Calculated properties

Ca2P2S6 (P21/c)
functional: r2SCAN+rVV10
compression modulus: 41 GPa

NiPtSe2 (P42/m)
functional: DFT-r2SCAN
compression modulus: 119 GPa

brucite (Mg(OH)2)
functional: DFT-r2SCAN
compression modulus: 54 GPa
observed: bulk modulus = 36.7 GPa (brucite (CdI2-type, trigonal), single crystal, 300 K, Brillouin spectroscopy)

HgTlSi5As3 (R3m)
functional: r2SCAN+rVV10
compression modulus: 29 GPa

BaCe2EuO6 (Pmc21)
functional: DFT-r2SCAN
compression modulus: 122 GPa

clinopyroxene MgGeO3 (C2/c)
functional: DFT-r2SCAN
compression modulus: 128 GPa
observed: bulk modulus = 131 GPa (high-clinoenstatite, elastic wave velocity)

EuCo2P2 (I4/mmm)
functional: DFT-r2SCAN
compression modulus: 90 GPa

Bi2SnSe4 (R-3m)
functional: r2SCAN+rVV10
compression modulus: 37 GPa

nevskite (BiSe) (P-3m1)
functional: r2SCAN+rVV10
compression modulus: 36 GPa

CaPtAl (Pnma)
functional: DFT-PBE
compression modulus: 83 GPa

W3GeSi5 (I4mm)
functional: DFT-r2SCAN
compression modulus: 226 GPa

LaCuF6 (R-3m)
functional: DFT-r2SCAN
compression modulus: 115 GPa